GLLB-SC run on lithium niobate-type zinc metagermanate, +2% equibiaxial strain in (10-10), other strain components zero finished: calculated minimum direct band gap = 2.394 eV
r2SCAN+D3(BJ) run on Al4As3Sb (Cm) finished: calculated minimum direct band gap = 1.442 eV
r2SCAN+D3(BJ)-ATM run on HfTiO4 (Pmc21), +1.5% biaxial strain in the (100) plane finished: calculated minimum direct band gap = 3.469 eV
PBEsol run on Na2CuP (Cmcm), +1.2% uniaxial deformation along [100] finished: calculated minimum direct band gap = 0.741 eV
HSE06 run on KFeTe2 (C2/c), +1.5% biaxial strain in the (010) plane finished: calculated minimum direct band gap = 1.482 eV, maximum atom-resolved spin moment = 3.590 Bohr magnetons
rev-vdW-DF2 run on HgSnS2 (P-6m2) (remark: doubtful: the gap is so narrow that the bands may be crossed or inverted) finished: calculated minimum direct band gap = 0.029 eV
PBE+D3 run on Sb2AsPO10 (C2), -1.5% uniaxial deformation along [001] finished: calculated minimum direct band gap = 2.131 eV
GW (G₀W₀@PBE) run on lithium aluminum disulfide (LiAlS2) (R3m) finished: calculated minimum direct band gap = 3.347 eV
r2SCANh run on RbLiS (P63/mmc), on the lattice of KLiS finished: calculated minimum direct band gap = 4.277 eV
PBEsol+SOC run on tausonite (STO), (001) biaxial strain, ε = +1% finished: calculated minimum direct band gap = 2.160 eV [experiment: unstrained SrTiO3 (cubic perovskite, Pm-3m): smallest direct gap 3.75 eV (Γ-Γ)]
PBEsol run on HfSiC2 (R3m) finished: calculated minimum direct band gap = 1.197 eV
LDA run on lithium gallium oxide (LiGaO2) (R3m) finished: calculated minimum direct band gap = 0.831 eV [experiment: LiGaO2 (Pna21): band gap 5.6 eV (powder, optical band gap)]
PBE0@PBE run on Pb5HgSTe5 (Cm) finished: calculated minimum direct band gap = 1.866 eV
HSE06 run on ScGaAlN3 (P3m1) finished: calculated minimum direct band gap = 3.731 eV
LDA run on MgZn2S3 (P3m1), (0001) biaxial strain, ε = +3% finished: calculated minimum direct band gap = 1.982 eV
HSE06@PBE run on vacancy-ordered double perovskite Rb2SnBr6 (Fm-3m) finished: calculated minimum direct band gap = 2.210 eV